Calculated properties

compound; symmetry; system; observed; theory; remark; result
tetragonal Ca₄Zn₃In; I4/mmm; (100) surface plane, 7.8 Å slab; -; PET-OMat-S (machine-learned potential); -; E_surf 0.57 J m-2
rhombohedral Th₂S₂SeH₂; R-3m; 2D sheet, 2 monolayers; -; r2SCAN+rVV10; -; VBM depth below vacuum 7.46 eV
Re2S3Se; P-1; sheet, 1 layer; -; MACE-MPA-0+D3(BJ) (machine-learned potential); -; formation energy -0.50 eV atom⁻¹
monoclinic Pb₂HgS₂I₂; C2/m; (010) surface plane, 4.4 Å slab; -; HISS; doubtful: it includes the strain energy of another functional's geometry; E_surf 0.14 J m-2
hexagonal CaCu₂Ga₃; P6/mmm; Au incorporated on the Cu sublattice, substituted fraction x = 1/12; -; vdW-DF2; -; electronic DOS in a window of about ±0.4 eV centered on the Fermi energy 0.280 states/eV per atom
rhombohedral Ta₄Mo₃; R3m; -; -; GGA-PBEsol; -; electronic DOS in a window of about ±0.4 eV centered on the Fermi energy 0.807 states/eV per atom
monoclinic Hf₂Sn₃Se₁₀; C2/m; 2D sheet, 1L; -; rVV10; -; electronic DOS in a window of about ±0.2 eV centered on the Fermi energy 0.245 states/eV per atom
tetragonal AgCr₄MnSe₈; I-4m2; Br incorporated on the Se sublattice (next to 3 Cr and 1 Mn), substituted fraction x = 1/16; -; r²SCAN; -; "electronic DOS in a window of about ±0.4 eV centered on the Fermi energy 0.195 states/eV per atom; spin polarization near the Fermi level 75.87 %; total spin magnetic moment of the cell 33 μ_B; largest local magnetic moment (spin contribution) 4.376 μ_B"
Sc2Ni6B; Fm-3m; C substituting for B, 1 in 4; -; r²SCAN; -; "lattice parameter a 7.505 Å; average bond length at the dopant site (6 nearest neighbors) 1.906 Å; lattice volume change on a per-atom basis -0.183 %"
FrCuF3; I4/mcm; (100) surface, 6.6 Å film; -; vdW-DF2; doubtful; work function 6.47 eV
tetragonal Y₂Pd₄ZnSi₃; P-4m2; neutral interstitial Y, 30-atom simulation cell, with respect to the elemental phases; -; r2SCAN+SOC; doubtful: it includes the strain energy of another functional's geometry; ΔEf 3.12 eV
trigonal HfZr₂S₄Se₂; P-3m1; neutral Zr-on-Hf antisite, 63-site supercell; -; HSE06+D3(BJ); -; "calculated largest gap near EF 1.266 eV; calculated energy separation between the highest filled and lowest empty states 1.266 eV"
Ho₂CF₂; -; slab cut parallel to the (11-20) plane, roughly 7 Å in thickness, outermost Ho sites occupied by Er; -; GGA-PBEsol; -; net magnetic moment μ 1.40 μB per atom
BaAu2SnS4; I222; -; -; SevenNet-l3i5 (machine-learned potential); without LO-TO splitting; top zone-centre optical mode 317 1/cm
MnAu2Ag; I-4m2; (100) surface, 8.0 Å film; -; GGA-PBEsol; doubtful; "electronic DOS in a window of about ±0.2 eV centered on the Fermi energy 0.541 states/eV per atom; spin polarization near the Fermi level -27.09 %"
trigonal InAlAsSb; P3m1; -; -; HSE; -; average volume per atom 28.8 Å3/atom
Sr2CaI6; -; neutral Ca vacancy in a sheet, 45-atom cell; -; HISS; -; "calculated largest gap near EF 3.391 eV; calculated energy separation between the highest filled and lowest empty states 1.952 eV; total spin magnetic moment of the cell 2 μ_B; largest local magnetic moment (spin contribution) 0.422 μ_B"
Pd4Ag3; I4/mmm; (101) surface, 8.3 Å film; -; HSE; -; work function 4.48 eV
GaSb; Cmc21; -; GaSb (F-43m): band gap = 0.67 eV; HISS; -; calculated band gap Eg 0.92 eV
CoCr₂Te₄; -; slab cut parallel to the (001) plane, ≈12-Å-thick layer with the outermost Te substituted by Se, indices in the ordered crystal's lattice basis; -; PBEsol+DMFT; -; "largest long-lived d-shell local moment in the paramagnetic state 3.712 μ_B; highest instantaneous on-site magnetic moment of the d electrons 3.896 μ_B"
monoclinic La₂ZnSi; P2₁/m; (010) surface plane, 6.2 Å slab; -; vdW-DF3-opt1; -; electronic DOS in a window of about ±0.2 eV centered on the Fermi energy 1.119 states/eV per atom
trigonal NbFe₈Al₃; P3m1; Pb incorporated on the Al sublattice (next to 3 Al, 12 Fe and 1 Nb), substituted fraction x = 1/9; -; r²SCAN; -; "electronic DOS in a window of about ±0.4 eV centered on the Fermi energy 0.627 states/eV per atom; spin polarization near the Fermi level -15.29 %; total spin magnetic moment of the cell 52.06 μ_B; largest local magnetic moment (spin contribution) 2.567 μ_B"
tetragonal Zn₃GeSb₄; I-42m; neutral Ge-on-Zn antisite (site 1 of 2), 32-site supercell; -; GGA-PBEsol; -; electronic DOS in a window of about ±0.4 eV centered on the Fermi energy 0.387 states/eV per atom
tetragonal Ag₃Cu₄; I4/mmm; -; -; GGA-PBEsol; -; min. optical phonon freq. at Γ (imag. as negative) 71.49 1/cm
tetragonal Ti₄TaRu₃Al₂; P4mm; -; -; PET-MAD-S 1.6 (machine-learned potential); doubtful: it relaxed to a cell whose proportions differ from the given one's by over 8%; average volume per atom 15.2 Å3/atom
cubic NbW₂Mo; F-43m; (110) surface plane, 6.7 Å slab; -; TASK; -; work function 4.35 eV
orthorhombic Na₂Ga₂GeS₆; Fdd2; Si incorporated on the Ge sublattice, substituted fraction x = 1/4; -; HSE; -; "lattice parameter a 12.54 Å; b lattice parameter 22.68 Å; unit-cell parameter c 7.417 Å; average bond length at the dopant site (4 nearest neighbors) 2.130 Å; lattice volume change on a per-atom basis -0.620 %"
orthorhombic Nb₃VRh₄In₂; Amm2; -; -; HISS; doubtful: the average over energy may be far from the value at the Fermi level itself, and can even change the other way; electronic DOS in a window of about ±0.4 eV centered on the Fermi energy 0.385 states/eV per atom
cubic NbMo₃; Fm-3m; (110) surface plane, 11.2 Å slab; -; r²SCAN; -; work function 4.48 eV
tetragonal CsNaTe; P4/nmm; (100) surface plane, 13.1 Å slab; -; HSE; -; calculated lowest direct bandgap 2.528 eV
triclinic BiN₉; P-1; C incorporated on the N sublattice (site 1 of 9), substituted fraction x = 1/36; -; DFT-LDA; -; "total spin magnetic moment of the cell 1 μ_B; largest local magnetic moment (spin contribution) 0.175 μ_B"
Fe4Co5Al3; Imm2; -; -; GGA-PBEsol; -; "excess enthalpy over a mechanical mixture of Fm-3m Fe₃Al and Fm-3m Co₃Al -122.7 meV/atom; ν (Hill average) 0.290; longitudinal wave speed cL in a polycrystal 6.833 km/s; vt (polycrystal) 3.715 km/s; Debye temperature from elastic constants 553.3 K"